Computed values

DFT-r2SCAN gives Mn₇Al₆B₂₈ [P6/m] a largest atom-resolved magnetic moment of 3.47 μB, a saturation magnetisation μ_0M_s of 0.00 T, a magnitude of the spin polarization at the Fermi level of 0.00 % and an energy advantage of parallel spin alignment over the best alternative arrangement of -24 meV per magnetic atom. DFT-r2SCAN predicts that B2 YIr [Pm3̄m] (remark: the magnetic order is undecided) has a largest atom-resolved magnetic moment of 0.22 μB, a saturation magnetisation μ_0M_s of 0.00 T, a magnitude of the spin polarization at the Fermi level of 0.00 % and an energy advantage of parallel spin alignment over the best alternative arrangement of -3 meV per magnetic atom. DFT-r2SCAN predicts that AgCo₃O₆ [Cmcm] (remark: the magnetic order is undecided) has a largest atom-resolved magnetic moment of 0.55 μB, a saturation magnetisation μ_0M_s of 0.19 T, a magnitude of the spin polarization at the Fermi level of 100 % and an energy advantage of parallel spin alignment over the best alternative arrangement of 0.0 meV per magnetic atom. DFT-r2SCAN gives Fe₄Pd₅B [Cm] a largest atom-resolved magnetic moment of 3.34 μB, a saturation magnetisation μ_0M_s of 1.13 T, a magnitude of the spin polarization at the Fermi level of 48 % and an energy advantage of parallel spin alignment over the best alternative arrangement of 18 meV per magnetic atom. r2SCAN+U predicts that GaCrMo2O8 [Cmm2] has a largest atom-resolved magnetic moment of 2.42 μB, a saturation magnetisation μ_0M_s of 0.46 T and an energy advantage of parallel spin alignment over the best alternative arrangement of 6 meV per magnetic atom. DFT-r2SCAN predicts that LiNi₃Al₂ [P3̄m1] (remark: the magnetic order is undecided) has a largest atom-resolved magnetic moment of 0.26 μB, a saturation magnetisation μ_0M_s of 0.12 T, a magnitude of the spin polarization at the Fermi level of 34 % and an energy advantage of parallel spin alignment over the best alternative arrangement of 1 meV per magnetic atom. DFT-r2SCAN predicts that RbBa₃Ir₆O₁₉ [P2₁] has a largest atom-resolved magnetic moment of 0.41 μB, a saturation magnetisation μ_0M_s of 0.00 T, a magnitude of the spin polarization at the Fermi level of 0.00 % and an energy advantage of parallel spin alignment over the best alternative arrangement of -9 meV per magnetic atom. DFT-r2SCAN gives MnTi₃O₈ [P4̄m2] (remark: the magnetic order is undecided) a largest atom-resolved magnetic moment of 2.51 μB, a saturation magnetisation μ_0M_s of 0.26 T and an energy advantage of parallel spin alignment over the best alternative arrangement of 0.0 meV per magnetic atom. DFT-r2SCAN predicts that ZrVZn₄ [P4/mmm] has a largest atom-resolved magnetic moment of 1.99 μB, a saturation magnetisation μ_0M_s of 0.00 T, a magnitude of the spin polarization at the Fermi level of 0.00 % and an energy advantage of parallel spin alignment over the best alternative arrangement of -183 meV per magnetic atom. DFT-r2SCAN gives Co₂TaAl [Fm3̄m] a largest atom-resolved magnetic moment of 1.18 μB, a saturation magnetisation μ_0M_s of 0.45 T, a magnitude of the spin polarization at the Fermi level of 100 % and an energy advantage of parallel spin alignment over the best alternative arrangement of 133 meV per magnetic atom. Experimentally, it has an ordered moment of 0.75 μB (for Co) and a saturation moment per atom of 0.375 μB (L2_1). r2SCAN+U predicts that Fe2Ti3O8 [P43212] has a largest atom-resolved magnetic moment of 3.32 μB, a saturation magnetisation μ_0M_s of 0.00 T and an energy advantage of parallel spin alignment over the best alternative arrangement of -4 meV per magnetic atom. DFT-r2SCAN gives AlV₂O₄ [P2₁/m] a largest atom-resolved magnetic moment of 2.00 μB, a saturation magnetisation μ_0M_s of 0.00 T and an energy advantage of parallel spin alignment over the best alternative arrangement of -147 meV per magnetic atom.